Formula & Space group & System & experimental value & Functional & Remark & Result \\
\hline
PbSiGe$_2$ (11$\bar{2}$0) surface & P3m1 & 10.6 Å film & - & PBE & - & near-Fermi-level density of states (DOS, window half-width ≈ 0.2 eV) 0.339 states/eV per atom \\
TiZr$_2$HfN$_4$ & P2/m & Mo-for-Zr substitution (site 2 of 2), 1 in 8 & - & PBEsol & - & ΔE$_{sub}$ 2.89 eV \\
WC-type TaN (11$\bar{2}$0) surface & - & 4.4 Å film & - & PBE & - & mean nearest-neighbour distance 2.120 Å; extent of the slab's atomic coordinates along the surface normal 2.788 Å; minimum atomic pair distance r$_{min}$ 2.074 Å \\
alpha-CdSO4 & - & gallium-on-cadmium substitution, 1 out of 4 & - & PET-OMat-S (machine-learned potential) & - & ΔE$_{sub}$ 1.16 eV \\
YLaGeI$_2$ & R3m & 2D sheet, 3 layers & - & SevenNet-0+D3(BJ) (machine-learned potential) & - & cleavage energy 0.19 J/m2 \\
Au3In & Pmmn & (100) surface, 9.4 Å film & - & WC & - & work function Φ 4.93 eV \\
GaTlS$_2$ & P3m1 & - & GaTlS2 (C2/c): density = 5.72 g/cm³ (single crystal, 293 K) & PBE+D3(BJ) & - & cell length a 3.767 Å; c-axis length 15.66 Å; density 5.835 g cm⁻³; mean nearest-neighbour distance 2.481 Å; average interlayer spacing 7.831 Å \\
1T-HfSe2 & P-3m1 & sheet, 1 layer & bulk HfSe2 (P-3m1): band gap = 1.1 eV & LDA & - & calculated electronic band gap 0.40 eV \\
InScGe$_2$O$_7$ & C2 & - & - & PBEsol & - & density 4.952 g cm⁻³; mean nearest-neighbour distance 1.818 Å; cell length a 6.622 Å; b 8.773 Å; c-axis length 4.933 Å; β (conventional cell) 102.6 deg \\
ordered SnS$_{1.25}$Se$_{0.75}$ & Pm & 2D sheet, 2 layers & - & HSE06@PBE & doubtful & EA 4.93 eV \\
alpha-MgCl$_2$ & R$\bar{3}$m & Se-for-Cl substitution, under +2% of biaxial strain in the (0001) plane, 3.12% Se & - & PBE+D3(BJ) & - & total spin magnetic moment of the cell 0.998 μB; maximum atom-resolved spin moment 0.477 μB \\
ordered Sc$_{0.5}$In$_{0.5}$N (100) surface & C2/m & 9.7 Å film & - & PET-OMat-S+D3(BJ) (machine-learned potential) & - & surface energy γ 2.35 J/m2 \\
Au2CuSn3 & P-3m1 & (10-10) surface, 7.4 Å film & - & r²SCAN & - & near-Fermi-level density of states (DOS, window half-width ≈ 0.2 eV) 0.529 states/eV per atom \\
HfZrC2 & R-3m & (10-10) surface, 3.8 Å film & - & PBE & - & EA 3.18 eV \\
Mg3O2Se & P-3m1 & F substituting for O, 1 in 8 & - & PBEsol & doubtful: it includes the strain energy of another functional's geometry & ΔE$_{sub}$ 1.21 eV \\
ordered AlAs$_{0.75}$Sb$_{0.25}$ (010) surface & Cm & 6.2 Å film & - & PBE & - & mean nearest-neighbour distance 2.494 Å; extent of the slab's atomic coordinates along the surface normal 4.919 Å; minimum atomic pair distance r$_{min}$ 2.443 Å \\
In$_2$S$_3$ (11$\bar{2}$0) surface & R$\bar{3}$ & 12.9 Å film & - & PBE+D3 & - & EA 5.21 eV \\
Al$_4$Cu (001) surface & C2/m & 17.8 Å film & - & PBE+D3 & doubtful: it includes the strain energy of another functional's geometry & surface energy γ 1.31 J/m2 \\
SnGeBi$_4$Te$_8$ & Cm & 2D sheet, 1 layer & - & r2SCAN+D3(BJ) & doubtful & ionisation energy 5.25 eV \\
rock salt CdO (001) surface & - & 7.1 Å film & CdO (Fm-3m): mean surface energy = 0.5 J/m² (rough surface enthalpy from heat of dissolution of powder, heat of solution calorimetry) & PBE & doubtful: it includes the strain energy of another functional's geometry & surface energy γ 0.46 J/m2 \\
BiSnCu$_2$ (11$\bar{2}$0) surface & P$\bar{6}$m2 & 8.5 Å film & - & MS2 & - & work function Φ 4.48 eV \\
zinc-blende ZnS & F-43m & (110) surface, 15.2 Å film & electron affinity = 3.8 eV ((110) face, photoemission ionisation energy minus band gap) & PBE & - & EA 3.64 eV \\
beta′-MoO3 & P21/c & - & MoO3 (Pnma): band gap = 2.9 eV (direct) & HSE06@PBE & - & calculated widest band gap in the vicinity of the Fermi level 3.311 eV; calculated HOMO-LUMO energy gap ΔE$_{HL}$ 3.311 eV \\
ZrGe$_2$ (001) surface & Cmcm & 9.4 Å film & - & MS2 & - & work function Φ 4.21 eV \\